Simulation summary

| crystal | symmetry | case | functional | remark | result | measured |
|---|---|---|---|---|---|---|
| MoAlB3 | Cm | - | PBE | - | density of states within about 0.2 eV of the Fermi energy 0.070 states/eV per atom | - |
| PtTaS2Se2 | P-3m1 | lattice parameters set to VPtS2Se2 values | MS2 | - | density of states within about 0.2 eV of the Fermi energy 0.328 states/eV per atom | - |
| MnCo2Fe3 | P-3m1 | +1.5% (0001) biaxial strain | PBE | - | density of states within about 0.2 eV of the Fermi energy 0.905 states/eV per atom; spin polarization near the Fermi level 34.76 %; maximum local spin moment 2.588 Bohr magnetons | - |
| ZrHfSe3Te | - | two-dimensional crystal, +1% in-plane biaxial strain | PBEsol | doubtful | density of states within about 0.2 eV of the Fermi energy 0.105 states/eV per atom | - |
| Ga2Te3 | R-3m | - | LDA | - | density of states within about 0.2 eV of the Fermi energy 0.358 states/eV per atom | - |
| aluminum antimonide | P4/mmm | - | r2SCAN | doubtful | density of states within about 0.2 eV of the Fermi energy 0.443 states/eV per atom; average Fermi velocity 9.888 10⁵ m/s | - |
| Ti4PtSi3 | Pm | -3% uniaxial strain along [001] | PBE | - | density of states within about 0.2 eV of the Fermi energy 0.796 states/eV per atom; ΔE vs. the undeformed cell 5.105 meV atom⁻¹; uniaxial tensile stress (negative in compression) -3.226 GPa | - |
| hafnium trialuminide | Pm-3m | lattice parameters set to HfRh3 values | PBE | - | density of states within about 0.2 eV of the Fermi energy 0.413 states/eV per atom | - |
| Mo4TaTi | Amm2 | uniaxial strain ε = +2.4% along [001] | PBE | - | density of states within about 0.2 eV of the Fermi energy 0.661 states/eV per atom; ΔE vs. the undeformed cell 6.129 meV atom⁻¹; uniaxial tensile stress (negative in compression) 4.869 GPa | - |
| NiCoGe4 | R-3m | - | LDA | - | density of states within about 0.2 eV of the Fermi energy 0.316 states/eV per atom; Voigt–Reuss–Hill shear modulus 46.44 GPa; aggregate Young's modulus Y (VRH) 124.9 GPa; elastic modulus C11 198.5 GPa; elastic modulus C12 103.6 GPa; elastic modulus C13 101.0 GPa | - |
| rock salt scandium arsenide | - | - | LAK | - | density of states within about 0.2 eV of the Fermi energy 0.096 states/eV per atom | - |
| Au2Zr | I4/mmm | - | LDA | - | density of states within about 0.2 eV of the Fermi energy 0.586 states/eV per atom; average Fermi velocity 2.504 10⁵ m/s | - |
| Hg3PbSeTe3 | P4/mmm | - | PBEsol+D3(BJ) | doubtful | density of states within about 0.2 eV of the Fermi energy 0.444 states/eV per atom | - |
| Pt2GeSi | Pmc21 | [100]–[001] shear strain: +1.5% | PW91 | - | density of states within about 0.2 eV of the Fermi energy 0.247 states/eV per atom | - |
| GaCuAsCl | - | two-dimensional crystal, lattice parameters set to CuScAsCl values | LDA (VWN) | - | density of states within about 0.2 eV of the Fermi energy 0.679 states/eV per atom | - |
| B2 MgAg | Pm-3m | - | r2SCAN | - | density of states within about 0.2 eV of the Fermi energy 0.268 states/eV per atom; average Fermi velocity 13.27 10⁵ m/s; Voigt–Reuss–Hill shear modulus 32.66 GPa; aggregate Young's modulus Y (VRH) 85.04 GPa; elastic modulus C11 91.31 GPa; elastic modulus C12 61.67 GPa | C11 = 83.8 GPa (beta', single crystal, 300 K), C12 = 56.35 GPa (single crystal, 300 K, ultrasonic pulse-echo) |
| MoNbS3Se | P3m1 | 0.5 GPa | GFN1-xTB (tight binding) | doubtful: it relaxed to a cell whose proportions differ from the given one's by over 8% | density of states within about 0.2 eV of the Fermi energy 0.750 states/eV per atom | - |
| GaAlNSb | P3m1 | - | PBEsol | - | density of states within about 0.2 eV of the Fermi energy 0.263 states/eV per atom | - |
| MnCo2Ga | Fm-3m | on the lattice of MnCo2Sb | r2SCAN | - | density of states within about 0.2 eV of the Fermi energy 1.085 states/eV per atom; average Fermi velocity 2.658 10⁵ m/s; spin polarization near the Fermi level -57.30 %; maximum local spin moment 3.471 Bohr magnetons | unstrained MnCo2Ga (L21, Fm-3m): ordered moment = 3 μB (for Mn) |
| rhodium silicide | P21/c | under biaxial strain of -1.5% in the (100) plane, other dimensions fixed | r2SCAN | doubtful | density of states within about 0.2 eV of the Fermi energy 0.067 states/eV per atom | - |
| TaZrN2 | P-3m1 | lattice parameters set to ZrMoN2 values | LDA (VWN) | - | density of states within about 0.2 eV of the Fermi energy 0.393 states/eV per atom; average Fermi velocity 5.144 10⁵ m/s | - |
| SiSeH2 | P4/mmm | - | PBEsol | - | density of states within about 0.2 eV of the Fermi energy 0.318 states/eV per atom; average Fermi velocity 6.635 10⁵ m/s | - |
| PtNiGeSi | Pmn21 | +0.8% biaxial strain in the (100) plane | LDA | - | density of states within about 0.2 eV of the Fermi energy 0.288 states/eV per atom; ΔE vs. the undeformed cell 1.007 meV atom⁻¹; average of the two in-plane principal stresses (tension taken as positive) 1.519 GPa | - |
| Ti2CN | R-3m | +2.25% shear strain between [0001] and [11-20] | optB88-vdW | - | density of states within about 0.2 eV of the Fermi energy 0.341 states/eV per atom; average Fermi velocity 5.784 10⁵ m/s | - |